Computed values

AgHg2BS4 in Pmn21 by DFT-HSE06 => computed minimum direct band gap 1.64 eV, computed band gap including spin-orbit coupling 1.63 eV
Li2SnTeO6 in Pnn2 by HSEsol => computed minimum direct band gap 4.43 eV, computed band gap including spin-orbit coupling 4.44 eV, D_calc 5.55 g/cc, ΔE vs. competing phases -13 meV per atom; vs measured: band gap = 4.0 eV
wolframite InTaO4 in #13 by DFT-HSE06 => computed minimum direct band gap 5.53 eV, computed band gap including spin-orbit coupling 5.33 eV, D_calc 8.25 g/cc, ΔE vs. competing phases -54 meV per atom
Pr2SiO4(CN2) in #2 by DFT-HSE06 (remark: 4f levels left out) => computed minimum direct band gap 5.13 eV, computed band gap including spin-orbit coupling 5.09 eV